Calculated properties

compound	space group	method	remark	formation energy [eV/atom]	expt.
Cd$_{3}$Zn$_{4}$SSe$_{6}$	#8	DFT (PBEsol)	-	-0.62	-
Sn$_{2}$GeS$_{6}$	#164	DFT-LDA	-	-0.50	-
NbMo$_{2}$Ni intermetallic	#166	DFT (PBEsol)	-	0.28	-
Ca$_{2}$LiIn$_{3}$Al$_{4}$ intermetallic	#115	hybrid DFT (HSE06)	doubtful: it includes the strain energy of another functional's geometry	-0.23	-
niobium hafnium platinum selenide NbHfPt$_{2}$Se$_{8}$	#12	r2SCAN+rVV10	-	-0.82	-
Pt4NiHg	P4/mmm	DFT (PBEsol)	-	-0.01	-
thallium copper selenide TlCuSe	#194	DFT (PBEsol)	-	-0.20	TlCuSe (P4/nmm): formation enthalpy = -0.2811 eV/atom (298 K, EMF of cells with a Cu+ solid electrolyte)
Y2IrPd3	R-3m	DFT (r2SCAN)	-	-0.79	-